crystal  symmetry  case  functional  remark  result  experiment
InGa2Al3Sb6  P31m  (10-10) surface, 6.7 Å film  PBE  -  ionization energy 5.01 eV  -
AlVSe$_4$  #82  neutral Al-on-vanadium antisite (Al$_{\mathrm{V}}$), under +1.2% of biaxial strain in the (001) plane, 30-atom cell  LDA  doubtful: the moment doesn't fit the electron count, so bands are partly filled on this k-mesh  net μ$_{spin}$ per cell 1.547 μ_B; highest spin magnetic moment among all atomic sites 0.097 μ_B  -
rock-salt CaSe  Fm-3m  -  PBEsol  -  V/N 25.4 Å3/atom  -
Hf$_2$NbN$_3$  #71  -  PET-OMat-S (machine-learned potential)  -  formation energy from the elements -1.56 eV atom⁻¹  -
CdSnO$_3$ (cadmium metastannate)  #12  -  PW91  doubtful  hole conductivity effective mass (directional harmonic mean) 1.466 m₀  -
BaSrTa$_2$O$_6$  #123  Cl-for-O substitution (Cl$_{\mathrm{O}}$) (site 1 of 3), 1 in 24  SevenNet-0 (machine-learned potential)  -  substitutional energy 4.53 eV  -
1T-platinum diselenide  #164  Bi-for-Se substitution (Bi$_{\mathrm{Se}}$), under +1.6% of biaxial strain in the (0001) plane, 1 in 18  SevenNet-0 (machine-learned potential)  doubtful: it includes the strain energy of another functional's geometry  substitutional energy -0.08 eV  -
15R-silicon carbide  -  neutral C vacancy defect (v$_{\mathrm{C}}$) (site 5 of 5), 70-atom cell, Si-rich  SevenNet-l3i5 (machine-learned potential)  -  energy of formation 2.24 eV  -
TaNbC (11$\bar{2}$0) surface  #156  9.3 Å film  MACE-MPA-0 (machine-learned potential)  -  surface energy σ 2.93 J m-2  -
MnZnSe$_2$  #160  -  PBEsol  not the ground state  lattice constant a 4.045 Å; c-axis lattice parameter 19.86 Å  -
perovskite barium zirconium sulfide  -  neutral Ba vacancy defect (v$_{\mathrm{Ba}}$), 40-atom cell  vdW-DF-C09  -  calculated widest DOS gap near the Fermi level E$_F$ 0.814 eV; calculated highest occupied to lowest unoccupied eigenvalue gap 0.000 eV  undoped BaZrS3 (Pnma): band gap = 1.92 eV (single crystal, 295 K, band-to-band photoluminescence)
w-BN  P63mc  O substituting for N, under -0.75% of biaxial strain in the (0001) plane, 1 in 18  MACE-MPA-0 (machine-learned potential)  -  substitutional energy -0.59 eV  -
InGaAsSb (11$\bar{2}$0) surface  #160  6.6 Å film  RPBE  doubtful: it includes the strain energy of another functional's geometry  surface energy σ 0.25 J m-2  -
SrAuSi$_3$ (100) surface  #107  8.9 Å film  PBE  -  workfunction 3.74 eV  -
ZrTiN$_2$ (001) surface  #59  12.4 Å film  PBEsol  -  average nearest-neighbour interatomic distance 2.132 Å; slab thickness between the outermost nuclei 10.55 Å; minimum distance between any two atoms 2.069 Å  -
HAlO2  Cmc21  neutral H vacancy, 32-atom cell  rev-vdW-DF2  -  net μ$_{spin}$ per cell 1 μ_B; highest spin magnetic moment among all atomic sites 0.488 μ_B  -